compound; symmetry; method; remark; theoretical band-gap energy [eV]; observed
MgV₂O₅; Cmcm, orthorhombic; PBE0; -; 4.64; -
NbW₄Si₁₀; I4/mmm, tetragonal; r2SCAN meta-GGA; -; 0.00; -
ThCr2Si2-type YIr₂Si₂; -; r2SCAN meta-GGA; -; 0.00; YIr2Si2 (P4/nmm): band gap = 0 eV (a metal, no gap)
RbCu3Se2; C2/m; HSE06 hybrid DFT; -; 1.09; -
La4In4O11; P1; HSE06 hybrid DFT; -; 2.05; -
MnGa4O8; C2/m; HSE06 hybrid DFT; -; 3.30; -
BeSnSb₂; I4̄2d, tetragonal; HSE06 hybrid DFT; -; 0.56; -
Cu2MgSiS4; Pmn21; DD-r2SCANH with spin-orbit coupling; -; 3.43; band gap = 3.2 eV (powder, UV/Vis/NIR diffuse reflectance)
Cu₂InS₃; Cc, monoclinic; HSE06 hybrid DFT; -; 0.00; -
hexagonal YInO₃; P6₃cm, hexagonal; DD-RSH-CAM with spin-orbit coupling; -; 4.73; band gap = 3.8 eV (powder, diffuse reflectance edge)
Ba2Te3; I41md; r2SCAN meta-GGA; -; 0.40; -
LiBO2; I-42d; HSE06 hybrid DFT; -; 9.21; LiBO2 (P21/c): optical gap = 7.56 eV (vacuum-UV transmission cutoff)
Pb₃Tb₁₄Se₂₄; C2, monoclinic; HSE06 hybrid DFT; 4f levels left out; 2.48; -
La2GdO3; P-3m1; HSE06 hybrid DFT; -; 0.00; -
ordered Mg₀.₇₅Zn₀.₂₅Se; I4̄2m, tetragonal; TASK; -; 4.30; -
titanite-type CaAlSiO₄F; -; evGW0; -; 9.24; -
Mg₃Fe₃(PO₄)₄; P1, triclinic; HSE06 hybrid DFT; -; 3.91; -
Cd4BeTe5; I-4; B3LYP; -; 1.95; -
SrMgCr(PO4)2; P-1; HSE06 hybrid DFT; -; 4.30; -
CdZn₂Te₃; Imm2, orthorhombic; r2SCAN meta-GGA; -; 1.48; -
orthorhombic CaZrO₃; -; HSE06 hybrid DFT; -; 5.66; -
SrMgCoN₂; C2/m, monoclinic; HSE06 hybrid DFT; -; 1.90; -
hcp Li; P63/mmc; r2SCAN meta-GGA; -; 0.00; Li (bcc, Im-3m): band gap = 0 eV (a metal, no gap)
HgSnAs2; I-42d; HSE06 hybrid DFT; -; 0.00; -